First-principles data

CaCu5-type SrCu₅ [P6/mmm, No. 191] by r2SCAN -> mean atomic volume 15.6 Å^3/atom [experiment: volume = 16.21 Å³/atom (diffraction)]
MoMn2B4 [Immm] by r2SCAN -> largest local moment 2.22 μB, μ_0M 0.83 T, absolute spin polarisation at the Fermi level 23 %, energetic preference for ferromagnetism over the lowest-lying alternative ordering 13 meV per magnetic atom